Computed values

1. cubic rubidium tin tribromide (space group #221), biaxial ε_∥ = +1%, (111) plane: PBE+D3(BJ)+SOC (remark: doubtful: the gap is so narrow that the bands may be inverted) directional harmonic mean hole mass ⟨1/m_h*⟩⁻¹ 0.049 m₀
2. rhombohedral CNNbTi (space group #160): DFT (PBE) lattice parameter a 3.085 Å, unit-cell edge length c 15.25 Å, density 6.611 g/cm^3, average nearest-neighbour interatomic distance 2.165 Å
3. Sr2MgGe2O7 (space group P-421m), +1% uniaxial strain along [001], other dimensions held: rSCAN (remark: doubtful) directional harmonic mean hole mass ⟨1/m_h*⟩⁻¹ 6.307 m₀
4. cubic CRu₃Zr (space group #221), at p = 4 GPa: DFT (r2SCAN) N(E) within ~0.2 eV of E_F 0.281 states/eV per atom
5. monoclinic CoNi₃Si₈ (space group #12), biaxial ε_∥ = +2%, (100) plane: DFT (PBEsol) lattice parameter a 12.43 Å, b 3.869 Å, unit-cell edge length c 6.677 Å, density 4.834 g/cm^3, average nearest-neighbour interatomic distance 2.312 Å, shortest bond length from Ni to its first coordination sphere 2.301 Å
6. orthorhombic Co₃Rb₂S₄ (space group #69): DFT (r2SCAN) density 3.987 g/cm^3, average nearest-neighbour interatomic distance 2.455 Å, lattice parameter a 5.737 Å, b 9.784 Å, unit-cell edge length c 14.13 Å, avg. NN distance at the Co site (4 neighbors) 2.200 Å
7. trigonal CdCl₆Ge₂ (space group #164): rev-vdW-DF2 m_e* 0.48 m₀
8. tetragonal ordered GaP₀.₅Sb₀.₅ (space group #115): PBE0 calculated energy gap 1.38 eV
9. cubic Na₃Sb: BLYP m_e* 0.04 m₀
10. orthorhombic AsGaPTl (space group #25): DFT (LDA) lowest ω_opt(Γ) (< 0 if imaginary) 46.95 cm^-1
11. rutile tin(IV) oxide: DFT (r2SCAN) bulk elastic modulus 207 GPa [experimental value: bulk modulus 203 GPa (rutile)]
12. rhombohedral Ag₃Br₄Cu (space group #166), lattice parameters set to Ag₃CuCl₄ values: HSEsol calculated energy gap 1.70 eV
13. SnHfN2 (space group Ima2): DFT (PBE) (remark: doubtful: it includes the strain energy of another functional's geometry) formation energy per atom -0.73 eV/atom
14. tetragonal B₂CoFe (space group #119), uniaxial strain ∥ [100]: -1%: MACE-MPA-0 (machine-learned potential) atomic volume 7.8 Å^3/atom
15. rhombohedral scandium orthoaluminate (space group #161), biaxial ε_∥ = -0.8%, (0001) plane: PET-OMat-S (machine-learned potential) atomic volume 9.9 Å^3/atom [experimental value: unstrained ScAlO3 (Pnma): volume 9.30 Å³/atom (diffraction)]
16. Pt3NiAl4 (space group R3): DFT (PBEsol) calculated energy gap 0.00 eV